{"formula": "ordered HgS0.5Te0.5", "sg": "R3m", "xc": "LDA", "DOS near EF (about ±0.2 eV) [states/eV per atom]": 0.074}
{"formula": "ordered Cd0.2Zn0.8S", "sg": "R3m", "xc": "r2SCAN", "remark": "doubtful: it includes the strain energy of another functional's geometry", "formation energy per atom [eV/atom]": -0.9}
{"formula": "ordered Sn0.6Si0.4", "sg": "Cm", "case": "(001) biaxial strain, ε = -2%", "xc": "SevenNet-0 (machine-learned potential)", "strain energy [meV per atom]": 4.454, "average in-plane normal stress (+ tensile, − compressive) [GPa]": -1.189}
{"formula": "ordered BaZr0.5Hf0.5O3", "sg": "Fm-3m", "xc": "r2SCAN", "effective mass of electrons [m0]": 0.51}
{"formula": "CoCu3Al5", "sg": "P2/m", "case": "P = 4 GPa", "xc": "PBEsol", "longest Al–X distance (X = first-shell neighbor) [angstrom]": 2.901, "relative volume change [%]": -3.483}
{"formula": "AlSb", "sg": "Pmmn", "case": "-0.8% biaxial strain in the (100) plane", "xc": "PBEsol", "volume per atom [A^3/atom]": 23, "observed": "unstrained AlSb (F-43m): volume = 28.86 Å³/atom (diffraction)"}
{"formula": "Na2LiSbO4", "sg": "P-6m2", "case": "(0001) biaxial strain, ε = -0.5%", "xc": "HSE03", "calculated band gap [eV]": 0.0}
{"formula": "GaAl2N3", "sg": "Pm", "case": "uniaxial [010] strain of +1%, laterally clamped", "xc": "PBE", "avg. NN distance rNN [angstrom]": 1.917, "smallest first-neighbour distance of nitrogen [angstrom]": 1.901, "longest N–X distance (X = first-shell neighbor) [angstrom]": 1.976}
{"formula": "SiO2", "sg": "P2_12_12_1", "xc": "HSE06@PBE", "calculated direct band gap [eV]": 7.410, "observed": "SiO2 (P42/mnm): optical gap = 8.75 eV (single crystal, 290 K, optical absorption threshold)"}
{"formula": "ordered In0.6Ga0.4Sb0.8As0.2", "sg": "R3m", "xc": "MACE-MPA-0 (machine-learned potential)", "incompressibility [GPa]": 44}
{"formula": "Hf2PbC", "sg": "P6_3/mmc", "xc": "MACE-MPA-0 (machine-learned potential)", "volume per atom [A^3/atom]": 18}
{"formula": "rutile GeO2", "sg": "P4_2/mnm", "case": "(001) biaxial strain, ε = +0.5%", "xc": "PBEsol", "frequency of the lowest Γ-point optical mode (negative values denote imaginary frequencies) [cm⁻¹]": 152.5, "mean clamped-ion dielectric constant": 4.423, "directionally averaged long-wavelength refractive index": 2.103, "observed": "unstrained GeO2 (P42/mnm): electronic permittivity = 4.1 (in the basal plane); unstrained GeO2 (tetragonal, rutile, P42/mnm): refractive index = 2.05"}
{"formula": "ordered Al0.75In0.25N", "sg": "Pm-3m", "case": "[110] axis strained uniaxially by -2%", "xc": "LDA", "remark": "doubtful", "hole conductivity effective mass (directional harmonic mean) [m0]": 0.406}
{"formula": "BaAu4As2", "sg": "R-3m", "xc": "MACE-MPA-0 (machine-learned potential)", "Hill-averaged shear modulus GH [GPa]": 9.78, "Hill-averaged Young's modulus [GPa]": 27.65, "second-order elastic constant C11 [GPa]": 80.15, "second-order elastic constant C12 [GPa]": 57.65, "second-order elastic constant C13 [GPa]": 33.59, "second-order elastic constant C33 [GPa]": 78.72}
{"formula": "YScGa2N4", "sg": "R-3m", "xc": "PBEsol", "second-order elastic constant C13 [GPa]": 102.3, "second-order elastic constant C33 [GPa]": 385.5, "second-order elastic constant C44 [GPa]": 70.29, "ν_VRH": 0.337, "polycrystalline longitudinal sound velocity [km s⁻¹]": 6.951, "transverse sound velocity vt of the polycrystalline aggregate [km s⁻¹]": 3.444}
{"formula": "Na2TaOsO6", "sg": "R-3", "xc": "CHGNet 0.3.0 (machine-learned potential)", "remark": "without LO-TO splitting", "highest optical phonon frequency at Γ [cm⁻¹]": 765}